Simulation summary

crystal  space group  system  functional  remark  result  experimental value
MgHg4S5  I-4  +3% uniaxial strain along [110], other dimensions held  HSE06  -  calculated bandgap 1.05 eV  -
Ca3Sr  P6_3/mmc, #194  -  PET-MAD-S 1.6 (machine-learned potential)  -  formation enthalpy 0.01 eV/atom  -
Tl2SnCl6  Fm-3m, #225  +1.6% biaxial strain parallel to (110)  PET-MAD-S 1.6 (machine-learned potential)  -  volume 28.6 Å3/atom  unstrained Tl2SnCl6 (Fm-3m): volume 27.53 Å³/atom (diffraction)
ScInO3  R-3c, #167  -  r2SCAN  -  volume 12.3 Å3/atom  -
VGe3  Pm-3n  +2.4% uniaxial strain along [111], other dimensions held  SCAN  doubtful  energy relative to the unstrained structure 2.948 meV atom⁻¹; uniaxial stress (+ tensile, − compressive) 2.501 GPa  -
GaAlSe3  C2/m, #12  -  PBEsol  doubtful: the gap is so narrow that the bands may be inverted  hole effective mass (harmonic mean over directions) 0.405 m₀  -
NaMnAs  P4/nmm, #129  fixed NaMnP cell  PBE  -  calculated bandgap 0.00 eV  -
wurtzite InN  P63mc  -  r2SCAN  -  volume 15.6 Å3/atom  volume 15.39 Å³/atom (diffraction)
MoWO5  Amm2, #38  -  PBE  -  volume 13.3 Å3/atom  -
MgCd5S6  P31m  +3% uniaxial strain along [0001], other dimensions held  GLLB-SC  -  hole effective mass (harmonic mean over directions) 0.550 m₀  -
Mn2P2S3Se3  Cm  -0.5% biaxial strain in the (001) plane  LDA  -  max. atomic spin moment ms 4.406 μB; energy relative to the unstrained structure 0.413 meV atom⁻¹; mean biaxial stress (tension positive) -0.677 GPa  unstrained MnPS1.5Se1.5 (alloy, layered rhombohedral, MnPSe3 type, R-3): ordered moment 4.37 μB (for Mn, 15 K, neutron magnetic PDF)
Sr2PtPd3As4  Cm  +2.4% biaxial strain in the (001) plane  PET-MAD-S 1.6 (machine-learned potential)  -  volume 20.7 Å3/atom  -
Fe2AlO4  R3m, #160  -  PBE+U  -  volume 10.5 Å3/atom  -
ZnCd  Fd-3m, #227  -  PBE  -  volume 18.1 Å3/atom  -
TaNbCN  P3m1  -2.4% biaxial strain in the (10-10) plane  PBEsol  -  average DOS within approximately ±0.2 eV of the Fermi level 0.600 states/eV per atom; average vF 3.978 10⁵ m/s; energy relative to the unstrained structure 10.02 meV atom⁻¹; mean biaxial stress (tension positive) -4.587 GPa  -
Al3B3N4As2  Amm2, #38  -  PBE+D3(BJ)  -  volume 14.0 Å3/atom  -